DFT results

compound	space group	system	measured	theory	remark	result
LiCa3OsO6	R-3c	-	-	optB86b-vdW	in its own antiferromagnetic order	net spin moment 0.0 μ_B/atom
orthorhombic lithium perchlorate	Pnma	-	-	BEEF-vdW	-	computed minimum direct band gap 5.94 eV
zinc-blende copper(I) chloride	F-43m	-	formation enthalpy -134.7 kJ/mol (zincblende, 298 K)	HSE06+D3	-	ΔHf -0.6 eV/atom
hcp rhenium	P63/mmc	-	C33 683.5 GPa (hexagonal, single crystal, 298 K), C44 163 GPa (hcp, single crystal), C66 171.4 GPa (hexagonal, single crystal, 298 K)	revTPSS	-	C33 741 GPa; C44 179 GPa; C66 188 GPa
NaVSi2O6	C2/c	-	-	rev-vdW-DF2	-	computed band gap Eg 0.0 eV
Dy2S3	Pnma	-	-	rev-vdW-DF2	-	ΔHf -2.2 eV/atom
chalcopyrite copper gallium sulfide	-	-	bulk modulus 96 GPa	B3LYP	-	bulk modulus K 69 GPa
orthorhombic potassium thioantimonate	Cmc21	-	-	r2SCAN	the highest polar mode's	TO phonon frequency at Γ 374 cm⁻¹
orthorhombic BiPbO2Cl	Cmcm	using the r²SCAN-relaxed structure	optical gap 2.45 eV (at an unstated temperature, by diffuse reflectance, on a powder)	G0W0@HSE06	-	computed band gap Eg 3.8 eV
half-Heusler NiHoSb	-	-	a = 6.262 Å (MgAgAs type (half-Heusler))	vdW-DF2	-	cell length a 6.511 Å
orthorhombic SnZrS3	Pnma	-	-	revPBE	it relaxed far from the starting structure; the highest polar mode's	TO phonon frequency at Γ 315 cm⁻¹
rutile ZnF2	P42/mnm	-	volume 11.55 Å³/atom (diffraction)	rVV10	-	mean atomic volume 12 Å³/atom
cesium silver bismuth bromide double perovskite	-	-	C44 10.1 GPa (single crystal, 293 K, Brillouin light scattering)	HSE06	-	C33 33.5 GPa; C44 7.0 GPa; C66 7.0 GPa
A15 trimolybdenum silicide	Pm-3n	-	-	BLYP	-	bulk modulus K 221 GPa
cubic perovskite rubidium cobalt fluoride	-	-	-	r2SCAN	in its own antiferromagnetic order	net spin moment 0.0 μ_B/atom
cadmium germanium phosphide chalcopyrite	-	using the r²SCAN-relaxed structure	band gap 1.8 eV	r2SCAN with spin-orbit coupling, by independent particles and with the shift to HSE06's gap, where absorption reaches 1 per μm	-	computed Eg^opt 1.83 eV
orthorhombic Ba3P3O10Cl	Pca21	-	a = 14.277, b = 5.597, c = 14.159 Å (293 K, diffraction, on the paper's own axes)	LDA	-	cell length a 13.971 Å; lattice parameter b 5.461 Å; c lattice constant 13.951 Å
gamma-cesium lead triiodide	Pnma	-	formation enthalpy -538.9 kJ/mol (solution calorimetry in DMSO)	B3LYP	-	ΔHf -1.2 eV/atom
orthorhombic cobalt gallate	Imma	-	-	r2SCAN	-	mean atomic volume 10 Å³/atom
perovskite BaZrS3	Pnma	-	static permittivity 80 (distorted perovskite (GdFeO3 type), single crystal, impedance spectroscopy)	PBEsol	-	static dielectric constant κ 68
KZn4(BO3)3	P2/c	on the r2SCAN structure	-	G0W0@r2SCAN	-	computed minimum direct band gap 5.97 eV
spherocobaltite (cobalt carbonate)	-	-	-	revPBE	-	C33 131 GPa; C44 36.6 GPa; C66 52.3 GPa
Sr4V2O4(Se2O5)(SeO3)4	Fdd2	-	-	r2SCAN	-	atomisation energy per atom 4.67 eV/atom
zinc-blende BeS	F-43m	on the r2SCAN structure	-	G0W0@r2SCAN	-	computed minimum direct band gap 7.61 eV
pyrite iron(II) disulfide	-	using the r²SCAN-relaxed structure	-	DD-r2SCANH	-	computed band gap Eg 1.5 eV
Ti2Ag	I4/mmm	-	a = 2.95 Å (MoSi2 type (C11b))	HSEsol	-	cell length a 2.915 Å; c lattice constant 11.712 Å
ceria (cerium dioxide)	-	-	volume 13.20 Å³/atom (diffraction)	BLYP	-	mean atomic volume 14 Å³/atom
β-GaS	P63/mmc	-	a = 3.586 Å (GaS type)	revTPSS	it relaxed far from the starting structure	cell length a 3.586 Å; c lattice constant 19.180 Å
antifluorite potassium telluride	-	-	a = 8.168 Å (antifluorite)	PBE+D3	-	cell length a 8.081 Å
orthorhombic OsB2	Pmmn	-	-	vdW-DF2	-	C33 633 GPa; C44 155 GPa; C66 175 GPa
clinopyroxene calcium magnesium metasilicate	-	-	bulk modulus 113 GPa (diopside)	AM05, Reuss's bound, as under hydrostatic pressure	-	bulk modulus K 94 GPa
rock-salt silver bromide	-	-	highest zone-centre phonon 79 cm⁻¹ (290 K, far-infrared reflection)	vdW-DF2	without LO-TO splitting	highest phonon wavenumber at q = 0 (without LO–TO splitting) 68 cm⁻¹